compound, symmetry, system, measured, method, calculated VBM–CBM gap [eV]
Ni12AlSi3, P4/mmm, +1.5% [001] uniaxial strain, -, hybrid DFT (HSE06), 0.00
Be2Zn3S5, R3m, -, -, MN12-SX, 3.73
V2MoWS8, Pmm2, -, -, HSE06+D3(BJ), 0.00
γ-MoC, P-6m2, -0.75% isotropic strain within the (0001) plane, "unstrained MoC (NaCl type, Fm-3m): band gap 0 eV (a metal, no gap)", HISS, 0.00
cristobalite-like GeSe2, I-42d, -, GeSe2 (amorphous): optical gap 2.25 eV, hybrid DFT (HSE06), 2.72
OsTlBr6, R-3m, -1.5% [11-20] uniaxial strain, -, hybrid DFT (HSE06), 1.42
InGaAs2, P3m1, +1.6% isotropic strain within the (10-10) plane, "Ga0.5In0.5As (alloy): band gap 0.8 eV (polycrystal, 100 K, direct, n = 5e16 to 2.5e18 cm-3, photoconductivity)", DFT-LDA, 0.00
CrRu3, Pmm2, -, -, hybrid DFT (HSE06), 0.00
zinc-blende CdSe, F-43m, "+2.4% biaxial strain in the (110) plane, other dimensions held", "unstrained CdSe (zincblende, F-43m): band gap 1.7 eV (300 K)", WC, 0.26
Cu6TaVTe8, P-4m2, -, -, TASK, 1.01
CdO, Pm-3m, -, "CdO (rock-salt, Fm-3m): band gap 0.8 eV (298 K, indirect)", hybrid DFT (HSE06), 0.00
scheelite-type CaMoO4, -, -, "band gap 4.5 eV (tetragonal scheelite, single crystal, optical absorption)", LC-ωPBE, 10.63
BaZrTi2O7, C2, -, -, DFT (PBEsol), 3.78
Mg4ZnCdS6, C2, -, -, DFT-LDA, 1.11
In2Ga2Te3S3, Cm, -, -, GW (G0W0@r²SCAN), 1.16
SnGe11, C222, -1.5% biaxial (010) strain at constant perpendicular cell length, -, hybrid DFT (HSE06), 0.58